{"formula": "L21 FeCo2Ga", "case": "under an applied pressure of 4.5 GPa", "xc": "BEEF-vdW", "mean density of states in a window of roughly ±0.2 eV centred on EF [states/eV per atom]": 0.266, "average vF [10⁵ m/s]": 6.283, "near-EF spin polarization [%]": 58.39, "highest spin magnetic moment among all atomic sites [Bohr magnetons]": 2.759}
{"formula": "Co5Ni3Pt2", "sg": "Amm2", "xc": "PBEsol", "unit cell dimension a [Å]": 4.080, "b-axis lattice constant [Å]": 2.579, "c [Å]": 21.90, "theoretical density [g/cm³]": 12.41, "mean nearest-neighbor separation [Å]": 2.474}
{"formula": "MnPd6Au2", "sg": "C2/m", "xc": "MACE-MPA-0 (machine-learned potential)", "remark": "without LO-TO splitting", "highest-frequency Γ mode without LO–TO splitting [1/cm]": 171}
{"formula": "Lu3CuO6", "sg": "P-1", "xc": "MS0", "computed VBM–CBM gap [eV]": 0.76}
{"formula": "K2Cu", "sg": "P6/mmm", "xc": "PET-OMAD-S (machine-learned potential)", "K0 [GPa]": 12}
{"formula": "Cr3WTi2C6", "sg": "C2/m", "xc": "PBEsol", "computed VBM–CBM gap [eV]": 0.00}
{"formula": "Mn3GeSn2", "sg": "P6/mmm", "case": "no spin", "xc": "MGGAC", "mean density of states in a window of roughly ±0.4 eV centred on EF [states/eV per atom]": 1.249}
{"formula": "ordered Mg0.5Hg0.5SnAs2", "sg": "I-4", "xc": "PBEsol+D3", "remark": "doubtful: it includes the strain energy of another functional's geometry", "E_form [eV atom⁻¹]": -0.14}
{"formula": "TaNbMo2", "sg": "Pmmm", "xc": "PBEsol", "K0 [GPa]": 237}
{"formula": "Cr2TaNbC4", "sg": "R3m", "case": "R3m order with 20% unlike pairs", "xc": "PBEsol", "mean density of states in a window of roughly ±0.4 eV centred on EF [states/eV per atom]": 0.612, "near-EF spin polarization [%]": 28.51, "highest spin magnetic moment among all atomic sites [Bohr magnetons]": 1.305, "energy measured from that of the R-3m ordering with an unlike-pair fraction of 40% [meV atom⁻¹]": 10.50}
{"formula": "IrWO4", "sg": "I41md", "xc": "vdW-DF-cx", "mean density of states in a window of roughly ±0.4 eV centred on EF [states/eV per atom]": 0.471}
{"formula": "Föppl-structure dilithium peroxide", "lab value": "optical gap 3.0 eV (powder, 295 K, UV/Vis diffuse reflectance)", "xc": "DD-r2SCANH", "computed lowest direct band-gap energy E_dir [eV]": 6.609, "median of the optical transition energies [eV]": 15.18}
{"formula": "Sc6ZrTiO2", "sg": "Cm", "case": "on the lattice of Sc6HfZrO2", "xc": "PBEsol", "ΘD (elastic) [K]": 435.4}
{"formula": "CdSr2RhO5", "sg": "Immm", "case": "(001) plane strained biaxially by -2.25%", "xc": "r²SCAN", "mean density of states in a window of roughly ±0.2 eV centred on EF [states/eV per atom]": 0.200, "strain energy [meV atom⁻¹]": 12.70, "half-trace of the in-plane stress tensor (compression negative) [GPa]": -6.543}
{"formula": "cesium trichlorocobaltate(II) (CsCoCl3)", "sg": "P63/mmc", "case": "(0001) plane strained biaxially by +1.5%", "xc": "PBEsol", "total magnetic moment per atom [μ_B/atom]": 0.60}
{"formula": "Cd2Sn2HgTe5", "sg": "P-1", "case": "P-1 configuration, 56% heteroatomic pairs", "xc": "PBEsol", "E_form [eV atom⁻¹]": -0.25}
{"formula": "C4H8I4Sn", "sg": "P-421c", "case": "under an applied pressure of 4.5 GPa", "lab value": "C4H8I4Sn (P-421c) at ambient pressure: volume 19.25 Å³/atom (298 K, diffraction)", "xc": "r2SCAN+D3(BJ)", "volume [Å³/atom]": 15.2}
{"formula": "hydrogen bromide (HBr)", "sg": "I4mm", "xc": "r2SCAN+D3(BJ)", "remark": "doubtful", "unit cell dimension a [Å]": 4.126}
{"formula": "In3Al3Se2Te4", "sg": "Cm", "case": "(001) plane strained biaxially by -0.5%", "xc": "HSE06+D3", "volume [Å³/atom]": 32.1}
{"formula": "WAlO4", "sg": "C2/m", "case": "(100) plane strained biaxially by +3%", "xc": "PBEsol", "remark": "doubtful", "hole conductivity effective mass (directional harmonic mean) [m_e]": 6.309}
{"formula": "Sn2LaTaO6", "sg": "R-3", "xc": "SevenNet-0 (machine-learned potential)", "volume [Å³/atom]": 15.9}
{"formula": "Sc4NO3", "sg": "Pm-3m", "xc": "LDA", "mean density of states in a window of roughly ±0.2 eV centred on EF [states/eV per atom]": 0.319}
{"formula": "COTe", "sg": "R3m", "xc": "r2SCAN+D3(BJ)", "computed lowest direct band-gap energy E_dir [eV]": 3.341}
{"formula": "cobalt monoboride (CoB)", "sg": "Pnma", "case": "under +4.5% shear between [100] and [010]", "xc": "r2SCAN-L", "remark": "doubtful: the average over energy may be far from the value at the Fermi level itself, and can even change the other way", "mean density of states in a window of roughly ±0.2 eV centred on EF [states/eV per atom]": 0.209}